First-principles data

compound & symmetry & case & method & remark & result & experiment \\
\hline
ZnCu$_2$SiS$_4$ & Pmn2$_1$, orthorhombic & - & WC & - & calculated minimum vertical band gap 1.574 eV & smallest direct gap 3.32 eV (wurtz-stannite, 300 K) \\
Al$_2$In$_2$NAs$_3$ & P$\bar{4}$m2, tetragonal & - & HSE06 & - & calculated minimum vertical band gap 0.496 eV & - \\
PF3 & Ama2 & - & r²SCAN+D3(BJ) & - & calculated minimum vertical band gap 6.318 eV & - \\
C$_{28}$H$_{12}$F$_4$N$_4$O$_2$S$_2$ & P$\bar{1}$, triclinic & at 1 GPa & HSEsol & - & calculated minimum vertical band gap 0.776 eV & - \\
C6Cl2N2S4 & P21/c & - & HISS & - & calculated minimum vertical band gap 1.612 eV & - \\
B7PAs2Sb4 & R3m & - & LDA & - & calculated minimum vertical band gap 0.975 eV & - \\
Sc4SnSb2Se & I-42m & - & HSE12s & - & calculated minimum vertical band gap 1.027 eV & - \\
Li12As2BiP & Imm2 & -1.2% uniaxial strain along [010] & HSE06 & - & calculated minimum vertical band gap 1.856 eV & - \\
C$_2$H$_4$S$_2$ & Pna2$_1$, orthorhombic & at 3 GPa & r²SCAN+D3(BJ) & - & calculated minimum vertical band gap 2.249 eV & - \\
Cd5HgS3Se3 & P3m1 & - & rev-vdW-DF2 & - & calculated minimum vertical band gap 0.206 eV & - \\
Mg6STe5 & P3m1 & - & M06-2X & - & calculated minimum vertical band gap 4.747 eV; median ħω of optical transitions 8.098 eV & - \\
Li2ZnGeO4 & I-42m & - & HSE06 & - & calculated minimum vertical band gap 4.913 eV; harmonic average of the effective mass of holes over crystal directions 1.746 m0 & - \\
orthorhombic BeSiN$_2$ & Pna2$_1$, orthorhombic & +0.75% isotropic strain within the (001) plane & HSEsol & - & calculated minimum vertical band gap 6.570 eV & - \\
C$_{14}$H$_{10}$N$_4$O$_4$ & P$\bar{1}$, triclinic & at 0.5 GPa & DD-r²SCANH & - & calculated minimum vertical band gap 6.406 eV & - \\
B2PAs & P3m1 & +2.4% biaxial strain in the (0001) plane, other dimensions held & GW (G0W0 from PBE) & - & calculated minimum vertical band gap 2.768 eV & - \\
AlKFr$_2$Cl$_6$ & Fm$\bar{3}$m, cubic & - & TPSSh & - & calculated minimum vertical band gap 5.752 eV; median ħω of optical transitions 11.49 eV & - \\
Ac$_2$O$_3$ & P$\bar{3}$m1, trigonal & (0001) plane strained biaxially by -3%, remaining dimensions unchanged & mBJ+SOC & - & calculated minimum vertical band gap 4.992 eV & - \\
Cd2Zn5Te7 & R3m & - & r2SCAN & - & calculated minimum vertical band gap 1.366 eV & - \\
C$_6$H$_4$BCl$_3$N$_2$S & C2/m, monoclinic & - & HSE06+D3(BJ) & - & calculated minimum vertical band gap 2.933 eV & - \\
SiCl$_3$ & R$\bar{3}$, rhombohedral & +0.75% shear, axes [1$\bar{1}$00] and [11$\bar{2}$0] & DD-r²SCANH & - & calculated minimum vertical band gap 8.726 eV & - \\
Hg$_4$ZnMgS$_6$ & Cm, monoclinic & - & HSE06 & - & calculated minimum vertical band gap 1.349 eV & - \\
B4 MgSe & - & - & PBEsol & - & calculated minimum vertical band gap 2.524 eV & MgSe (zinc blende, F-43m): band gap 4.05 eV (300 K) \\
KTaO3 & Pnma & at 3 GPa & HSE06 & - & calculated minimum vertical band gap 3.428 eV; harmonic average of the effective mass of holes over crystal directions 1.715 m0 & KTaO3 (Pm-3m) at ambient pressure: smallest direct gap 4.15 eV (295 K, spectroscopic ellipsometry) \\
PPbF$_7$ & P$\bar{1}$, triclinic & - & B3LYP & - & calculated minimum vertical band gap 7.546 eV & - \\
C10H15N3O8 & P1 & - & r²SCAN+D3(BJ) & - & calculated minimum vertical band gap 4.715 eV & - \\
C$_{10}$H$_2$F$_4$O$_2$S & P$\bar{1}$, triclinic & - & PBEsol+D3(BJ) & - & calculated minimum vertical band gap 2.868 eV & - \\
cubic ScPb2TaO6 & Fm-3m & - & AM05 & - & calculated minimum vertical band gap 2.545 eV & - \\
CaMgCu2As2 & P-3m1 & - & HSE06 & - & calculated minimum vertical band gap 0.909 eV & - \\
PbS$_3$ & P2$_1$/m, monoclinic & - & HSE06 & - & calculated minimum vertical band gap 0.688 eV & - \\
Al$_3$Ga$_4$P$_6$As & R3m, rhombohedral & cell parameters taken from In$_4$Al$_3$P$_6$As & PBEsol & - & calculated minimum vertical band gap 0.828 eV & - \\
Mo$_2$WS$_2$Se$_4$ & P3m1, trigonal & - & HSE06+D3(BJ) & - & calculated minimum vertical band gap 1.402 eV & - \\
C28H30O2S2 & P-1 & at 3 GPa & HSE06+D3(BJ) & doubtful: the cell isn't fully relaxed & calculated minimum vertical band gap 1.409 eV; harmonic average of the effective mass of holes over crystal directions 1.535 m0 & - \\